Computed values

Y5Sn3 (P63/mcm) by B3LYP → formation energy -0.82 eV/atom [lab value: formation enthalpy -582.4 kJ/mol (calorimetry)]
rhombohedral S (R3̄) by revPBE+D3 → volume 20.9 Å³/atom [lab value: volume 24.10 Å³/atom (diffraction)]
orthorhombic Ca₂Ge by DFT (PBEsol) → volume 26.9 Å³/atom [lab value: Ca2Ge (P63mc): volume 31.39 Å³/atom (diffraction)]
rock-salt AgBr (Fm-3m) by rVV10 (remark: without LO-TO splitting) → highest zone-center phonon 84 cm-1 [lab value: highest zone-centre phonon 79 cm⁻¹ (290 K, far-infrared reflection)]
cubic TaC by SCAN → elastic constant C33 774 GPa, elastic constant C44 188 GPa, elastic constant C66 188 GPa [lab value: C44 190 GPa (B1, single crystal, neutron data)]
zinc-blende AlAs by rev-vdW-DF2 → formation energy -0.53 eV/atom [lab value: formation enthalpy -116.3 kJ/mol (cubic, 298 K)]
ferroelectric TaLiO₃ by HSE06, corrected for spin-orbit coupling → formation energy -2.80 eV/atom [lab value: formation enthalpy -1416 kJ/mol, or -2.935 eV/atom (rhombohedral, powder, 298 K, oxide melt solution calorimetry with thermochemical cycle)]
cubic In₂CdS₄ by revPBE+D3 → lattice constant a 10.851 Å [lab value: a = 10.82 Å]
LaSbS2Br2 (P21/c) by HSEsol → computed least direct gap 3.02 eV
gamma-AlTi (P4/mmm) by optB88-vdW → lattice constant a 2.813 Å, lattice constant c 4.075 Å [lab value: AlTi (tetragonal P4/mmm): a = 2.831, c = 4.067 Å (phase in multiphase Ta-doped Ti-Al alloy, XRD Rietveld refinement)]
Ba2YCu4O8 (Cmmm) by r²SCAN+D3 → lattice constant a 3.847 Å, lattice constant b 26.929 Å, lattice constant c 3.840 Å [lab value: a = 3.842, c = 27.235 Å (orthorhombic Y124, Ammm, ceramic, Ammm setting, X-ray diffraction, on the paper's own axes)]
half-Heusler PtYSb by revPBE+D3 → volume 22.9 Å³/atom [lab value: volume 23.05 Å³/atom (diffraction)]
α-GaN by RPBE → volume 12.0 Å³/atom [lab value: volume 11.52 Å³/atom (diffraction)]
NaCl-type SrS by optB88-vdW → lattice constant a 6.022 Å [lab value: a = 6.02 Å (298 K)]
C15 V₂Hf by optB86b-vdW → spin moment of V 0.00 μB
Ni2VGa (Fm-3m) by r²SCANh → volume 11.8 Å³/atom [lab value: volume 12.23 Å³/atom (diffraction)]
double perovskite TiMgLa₂O₆ by r²SCAN+D3 (remark: of the electrons alone, at long wavelengths) → refractive index 2.20, birefringence 0.0327
ZrGeTe4 (Cmc21) by B3LYP (remark: it relaxed far from the starting structure) → computed least direct gap 1.76 eV
FeSi-type RuGe by r2SCAN meta-GGA → volume 14.4 Å³/atom
V₄GaS₈ (F4̄3m) by DFT (PBE) → lattice constant a 9.729 Å [lab value: a = 9.661 Å (300 K, X-ray powder diffraction)]
V₆BaO₁₁ (P6₃/mmc) by MS2 → computed band gap 0.14 eV
KSb (P2₁/c) by HSE06, corrected for spin-orbit coupling → computed least direct gap 1.15 eV [lab value: band gap 0.9 eV]
AlB2-type VB₂ by vdW-DF3-opt2 → volume 7.8 Å³/atom [lab value: volume 7.82 Å³/atom (diffraction)]
spinel WNa₂O₄ by r²SCAN+D3 → static dielectric constant 5.5 [lab value: static permittivity 5.7 (ceramic, microwave frequency, cold sintered, optimised sintering and heat treatment)]